First-principles data

- C54 titanium disilicide (space group Fddd), (001) face, 10.6 Å thin film: PBEsol workfunction 3.76 eV; vs measured: TiSi2 (Fddd): work function 3.95 eV
- L12 scandium trialuminide (space group Pm-3m), (111) face, 14.1 Å thin film: PBEsol specific surface energy 1.37 J m-2
- ordered Sn<sub>0.25</sub>Si<sub>0.75</sub> (space group P-3m1), (10-10) face, hydrogen-terminated film, 7.0 Å thick: revTPSS calculated smallest valence-to-conduction band gap at the same k-point 0.615 eV
- NiFe (space group Pmmn), (100) face, 6.3 Å thin film: PBEsol electronic density of states near the Fermi level (within about 0.2 eV) 1.102 states/eV per atom, spin polarization near the Fermi level -69.62 %, largest on-site spin moment 2.929 μB
- ordered Hf<sub>0.75</sub>Zr<sub>0.25</sub>O<sub>2</sub> (space group Pmm2), N<sub>O</sub> defect (site 2 of 6), on 1 of 16 sublattice sites: HSE06@PBE calculated largest eigenvalue gap in the neighborhood of the Fermi level 3.312 eV, calculated HOMO-LUMO energy gap ΔE<sub>HL</sub> 1.591 eV, net μ<sub>spin</sub> per cell 1 μB, largest on-site spin moment 0.225 μB
- ordered Sb<sub>2</sub>S<sub>1.5</sub>Se<sub>1.5</sub> (space group Pmn2<sub>1</sub>), ultrathin sheet, 1 ML: PBE0@PBE (remark: doubtful) VBM depth below vacuum 6.17 eV
- Cs<sub>2</sub>GeF<sub>6</sub> (cesium hexafluorogermanate) (space group Fm-3m), (110) face, 13.0 Å thin film: MS2 (remark: doubtful: it includes the strain energy of another functional's geometry) specific surface energy 0.15 J m-2
- ordered ScIn<sub>0.5</sub>Ga<sub>0.5</sub>O<sub>3</sub> (space group P-3m1), (10-10) face, 11.7 Å thin film: HSE06 VBM depth below vacuum 6.33 eV
- MgSiO<sub>3</sub> (magnesium metasilicate) (space group C2/m): rigid-ion Morse (force field) mean atomic volume 10.2 Å³ per atom; vs measured: MgSiO3 (Pbca): volume 10.39 Å³/atom (diffraction)
- ordered K<sub>0.5</sub>Na<sub>0.5</sub>Bi<sub>4</sub>O<sub>6</sub>I (space group Immm): RPBE (remark: doubtful: it includes the strain energy of another functional's geometry) formation energy per atom -0.87 eV atom⁻¹
- Bi<sub>2</sub>CoAlO<sub>6</sub> (space group Pmm2): rev-vdW-DF2 (remark: not the ground state) a-axis length 3.682 Å, cell length b 7.380 Å, c-axis length 4.687 Å
- Ca3BN3 (space group P4/mmm), (110) surface, 7.5 Å film: PBE VBM depth below vacuum 2.45 eV